Task: estimate the MACE-MPA-0 (machine-learned potential) result for CsHgSe [#63] (remark: doubtful: it relaxed to a cell whose proportions differ from the given one's by over 8%).
Answer: formation energy -0.52 eV/atom

Q: What does PBE+D3(BJ) give for In4Te2SeS [#6]?
A: The formation energy is -0.39 eV/atom.

Q: What does PBE give for Nb6WC2N5 [P3m1] (remark: doubtful: it includes the strain energy of another functional's geometry)?
A: The formation energy is -0.79 eV/atom.

In the lab, IrSi (Pnma) shows a formation enthalpy of -129 kJ/mol.
Q: What does PBEsol give for MnP-type IrSi?
A: The formation energy is -0.73 eV/atom.

Q: What does PBEsol+D3 give for InGaAlP3 [P3m1]?
A: The formation energy is -0.36 eV/atom.

Q: What does PBE+U give for YV3Fe4O12 [C2/m]?
A: The formation energy is -2.15 eV/atom.

Q: What does PW91 give for Zn2Pb2As3P [#160] (remark: doubtful: it includes the strain energy of another functional's geometry)?
A: The formation energy is 0.02 eV/atom.

Q: What does PBEsol give for Zr2Ge2SeS [#99] (remark: doubtful: it includes the strain energy of another functional's geometry)?
A: The formation energy is -1.21 eV/atom.

Task: estimate the PBE result for Ge2ZrTiO6 [R3m] (remark: doubtful: it includes the strain energy of another functional's geometry).
Answer: formation energy -2.30 eV/atom

Task: estimate the LDA result for Sc2ZrGeO7 [#36] (remark: doubtful: it includes the strain energy of another functional's geometry).
Answer: formation energy -3.19 eV/atom

Task: estimate the PBE+D3(BJ) result for Zr4S3Se5 [P3m1].
Answer: formation energy -1.31 eV/atom

Task: estimate the PBEsol result for CaLa2CrO6 [#148].
Answer: formation energy -2.94 eV/atom

Q: What does PBEsol give for ordered Mg0.75Cd0.25F2 [#63]?
A: The formation energy is -3.19 eV/atom.

Task: estimate the TPSS result for C14 TiZn2 [#194] (remark: doubtful: it includes the strain energy of another functional's geometry).
Answer: formation energy -0.18 eV/atom

Q: What does MACE-MPA-0 (machine-learned potential) give for LiBiTeO6 [#74]?
A: The formation energy is -1.13 eV/atom.

Task: estimate the SevenNet-l3i5 (machine-learned potential) result for BeAu4O6 [#166].
Answer: formation energy -0.30 eV/atom

Q: What does PBE give for BaSrZr2O6 [#123]?
A: The formation energy is -3.28 eV/atom.

Q: What does PBEsol give for ordered Sc0.5Ga0.5N [#123]?
A: The formation energy is -1.04 eV/atom.

Q: What does PBE+D3(BJ) give for ZrPCl [#156]?
A: The formation energy is -1.19 eV/atom.

Q: What does revPBE give for PbAl2Te4 [I422]?
A: The formation energy is -0.43 eV/atom.

Task: estimate the MACE-MPA-0 (machine-learned potential) result for BaSrHfTaO6 [#216].
Answer: formation energy -3.25 eV/atom

Task: estimate the PBE result for MgCu2SnTe4 [#82].
Answer: formation energy -0.31 eV/atom

Task: estimate the PET-OMAD-S (machine-learned potential) result for Hg3Bi2 [#224].
Answer: formation energy 0.24 eV/atom

Q: What does SevenNet-0 (machine-learned potential) give for Cd3Sc2O6 [#160]?
A: The formation energy is -2.11 eV/atom.